Simulation summary

Q: What does DFT-r2SCAN give for tetragonal PtCoNi2Si2 (No. 99)?
A: The theoretical density is 9.971 g/cc, the mean nearest-neighbor separation is 2.273 Å, the length of lattice vector a is 3.458 Å, the unit cell dimension c is 5.956 Å and the average of the 13 shortest interatomic distances from the Co site is 2.702 Å.

Q: What does DFT-PBEsol give for rhombohedral Mo4Sn3PbO16 (No. 146)?
A: The total (electronic + ionic) dielectric constant is 21.2.

Task: estimate the DFT-HSE06 result for HfTiMoPt (P4mm).
Answer: calculated band gap Eg 0.00 eV

Q: What does vdW-DF-C09 give for 3R-AgGaO2 (biaxial ε∥ = -3%, (0001) plane)?
A: The volume is 11.6 Å3/atom.
Experimentally, unstrained AgGaO2 (Pna21) has a volume of 13.59 Å³/atom (293 K, diffraction).

Q: What does DFT-r2SCAN give for trigonal MgCaNi2P2 (No. 164)?
A: The mean density of states in a window of roughly ±0.2 eV centred on EF is 0.425 states/eV per atom, the intraband plasma frequency ωp (isotropic average) is 4.620 eV, the basal-plane Drude plasma energy ħω_p is 5.027 eV, the intraband plasma energy for polarisation parallel to the c axis is 3.675 eV, the product of resistivity and electron mean free path, averaged over directions is 12.87 10⁻¹⁶ Ω m² and the product of resistivity and electron mean free path in the ab plane is 11.24 10⁻¹⁶ Ω m².

Q: What does DFT-r2SCAN give for Hf3SiC (Pm-3m) (remark: without LO-TO splitting)?
A: The highest optical phonon frequency at Γ is 592 1/cm.

Task: estimate the DFT-r2SCAN result for rhombohedral Ga2AlBP4 (No. 160) (biaxial ε∥ = -0.75%, (11-20) plane) (remark: without LO-TO splitting).
Answer: highest optical phonon frequency at Γ 735 1/cm

Task: estimate the PET-OMat-S (machine-learned potential) result for B20 RuGe (No. 198) (biaxial ε∥ = +0.75%, (111) plane).
Answer: strain-induced change in total energy 1.587 meV/atom and ⟨σ∥⟩ (tension positive) 2.356 GPa

Q: What does rev-vdW-DF2 give for orthorhombic TiZrB2 (No. 38) (with the lattice vectors of TiTaB2)?
A: The mean density of states in a window of roughly ±0.2 eV centred on EF is 0.676 states/eV per atom and the average vF is 3.308 10⁵ m/s.

Task: estimate the DFT-r2SCAN result for tetragonal MgGeN2 (No. 122) (remark: without LO-TO splitting).
Answer: highest optical phonon frequency at Γ 754 1/cm

Task: estimate the DFT-r2SCAN result for triclinic MgHgSn2As3P (No. 1) (under biaxial strain of +2.25% in the (001) plane, other dimensions fixed) (remark: without LO-TO splitting).
Answer: highest optical phonon frequency at Γ 316 1/cm

Q: What does DFT-HSE06 give for orthorhombic Ba4SbCl5 (No. 71)?
A: The calculated band gap Eg is 1.95 eV.

Task: estimate the DFT-r2SCAN result for tetragonal Ga3PAs2 (No. 119) (biaxial ε∥ = +1.2%, (001) plane).
Answer: lowest optical phonon frequency at Γ (imaginary shown as negative) 85.04 1/cm, average lattice thermal conductivity at room temperature 34.17 W/(m·K), phonon thermal conductivity perpendicular to the c-axis at room temperature 37.47 W/(m·K) and orientation-averaged phonon thermal conductivity at room temperature for isotopically pure material 34.97 W/(m·K)

Q: What does PET-MAD-S 1.6 (machine-learned potential) give for rhombohedral Na4ZnAs2 (No. 166)?
A: The heat of formation is -0.56 eV atom⁻¹.

Task: estimate the r²SCAN+D3(BJ) result for triclinic HfZr3O8 (No. 1) (remark: doubtful).
Answer: harmonic mean of the directional hole effective masses 2.676 m_e

Q: What does DFT-r2SCAN give for hexagonal TiAg3 (No. 194) (biaxial ε∥ = -2%, (0001) plane)?
A: The mean density of states in a window of roughly ±0.2 eV centred on EF is 0.747 states/eV per atom, the spin polarization around the Fermi energy is 41.23 % and the maximum site-projected spin moment is 1.237 Bohr magnetons.